Experiment gives unstrained CaS (Fm-3m) a volume of 23.03 Å³/atom (diffraction). rock-salt CaS [Fm-3m] (+0.75% biaxial strain in the (001) plane) was studied in LDA, where its mean atomic volume equals 21.8 Å^3/atom.
As measured, NiHf2 (I4/mcm) has a volume of 17.95 Å³/atom (diffraction). Within PBEsol, NiHf2 [I4/mcm, No. 140] is found to have a mean atomic volume of 17.3 Å^3/atom.
Within r²SCAN, Zr2TiN3 [P-3m1, No. 164] is found to have a mean atomic volume of 11.2 Å^3/atom.
SrRu2P2 [I4/mmm] was studied in PBEsol, where its mean atomic volume equals 17.8 Å^3/atom.
As measured, unstrained PbSe (Fm-3m) has a volume of 28.45 Å³/atom (120 K, diffraction). Within LDA, rock-salt PbSe [Fm-3m] (-3% uniaxial strain along [001]) is found to have a mean atomic volume of 26.3 Å^3/atom.
Within PBEsol, WAlCN [P3m1, No. 156] is found to have a mean atomic volume of 11.7 Å^3/atom.
Within PET-OMAD-S (machine-learned potential), B2 caesium bromide (at 4 GPa) is found to have a mean atomic volume of 32.2 Å^3/atom.
TaZrSi [Ima2, No. 46] was studied in PBE, where its mean atomic volume equals 17.7 Å^3/atom.